First-principles data

| Formula | Symmetry | Functional | Result | observed |
|---|---|---|---|---|
| SbAsSe3 | Pnma, No. 62 | HSE06+D3 | computed Eg 0.93 eV | - |
| η-carbide-type Zn3Zr3O | - | r2SCAN+rVV10 | E_form -1.10 eV/atom | - |
| KPrF4 | Pnma | r2SCAN+rVV10 | mean atomic volume 15.1 Å3/atom | volume = 15.40 Å³/atom (293 K, diffraction) |
| Lu2ZrO5 | C2/c | r2SCAN | crystal density 7.84 g/cm^3; energy above the convex hull of competing phases 68 meV atom⁻¹; E_coh 7.29 eV/atom | - |